formula; space group; case; theory; remark; result; experimental value
Ti3Nb3Al2C4; P3m1; -; GGA-PBE; -; ΔEf -0.75 eV/atom; -
TiGeO₄; Cmmm; lattice parameters set to ZrGeO₄ values; PET-MAD-S 1.6 (machine-learned potential); -; lowest ω_opt(Γ) (< 0 if imaginary) -149.2 cm-1; -
SrAl₂HfO₆; R32; -; GGA-PBEsol; -; V/N 10.2 Å³ per atom; -
B2 MgAu; -; under an applied pressure of 5 GPa; PW91; -; V/N 17.1 Å³ per atom; MgAu (Pm-3m) at ambient pressure: volume 17.31 Å³/atom (diffraction)
Nb₃CN₂; Amm2; -; r²SCAN; -; "theoretical density 7.527 g/cm3; average nearest-neighbor distance 2.093 Å; unit cell dimension a 2.925 Å; cell length b 9.211 Å; c 5.219 Å; average distance from the Nb site to the atoms in its nearest-neighbour shell 2.162 Å"; -
SnMgO2; Imma; +2% biaxial strain in the (001) plane; rev-vdW-DF2; -; computed E_gap 1.70 eV; -
ordered Zr₀.₅Ti₀.₅Si; Pmn2₁; +0.5% (001) biaxial strain; PET-OMat-S (machine-learned potential); -; "strain energy 0.738 meV atom⁻¹; average in-plane stress (σxx + σyy)/2 (tensile > 0) 1.435 GPa"; -
Hf2Zr2NbN5; I4/mmm; at 5 GPa; GGA-PBEsol; -; computed E_gap 0.00 eV; -
MgCoSiO₄; Pnma; -; PBE+U; -; V/N 10.7 Å³ per atom; -
SnV₂S₆; -; two-dimensional crystal, lattice parameters set to SnPt₂S₆ values; WC; -; computed E_gap 0.00 eV; -
ordered WS₀.₇₅Se₁.₂₅; P3m1; -; PET-MAD-S 1.6+D3(BJ) (machine-learned potential); -; V/N 19.7 Å³ per atom; -
B2 NiAl; Pm-3m; -; GGA-PBE; -; "density of electronic states g(E) within roughly 0.2 eV on either side of the Fermi level 0.426 states/eV per atom; ⟨vF⟩ 6.890 10⁵ m/s"; -
Cd₇SSe₆; Imm2; -; mBJ; -; computed smallest valence-to-conduction band gap at the same k-point 1.993 eV; -
Zr₂Al; I4/mcm; +1.6% (001) biaxial strain; GGA-PBEsol; -; (001) out-of-plane strain -2.128 %; -
Pt₂AuAg; P2/m; -; GGA-PBE; -; computed E_gap 0.00 eV; -
Cu4PbP10; R3m; -; PBEsol+D3(BJ); doubtful: it includes the strain energy of another functional's geometry; ΔEf -0.07 eV/atom; -
InAl₂Sb₃; I4̄m2; -; GGA-PBEsol; without LO-TO splitting; ω_max(Γ) 322 cm-1; -
rutile WO₂; -; +1.2% (001) biaxial strain; GGA-PBE; -; computed E_gap 0.00 eV; -
CaF2-type CoSi₂; -; +1% (001) biaxial strain; WC; -; "density of electronic states g(E) within roughly 0.2 eV on either side of the Fermi level 0.344 states/eV per atom; ⟨vF⟩ 7.452 10⁵ m/s"; -
VPt₂Si₃; Pmc2₁; -; PET-OMAD-S (machine-learned potential); -; bulk modulus B 185 GPa; -
SnSi4Ge5; I-4m2; -1.2% biaxial strain in the (001) plane; GFN1-xTB (tight binding); -; computed smallest valence-to-conduction band gap at the same k-point 0.312 eV; -
Mg₃SnO₄; Cmmm; -; GGA-PBE; -; lowest ω_opt(Γ) (< 0 if imaginary) 64.52 cm-1; -
zinc blende CdSe; F4̄3m; -1% [110] uniaxial strain; rVV10; -; V/N 30.0 Å³ per atom; unstrained CdSe (P63mc): volume 28.05 Å³/atom (diffraction)
ordered Mg₀.₂₅Cd₀.₂₅Zn₀.₅Se; Pm; -; PBE0; -; computed smallest valence-to-conduction band gap at the same k-point 2.823 eV; -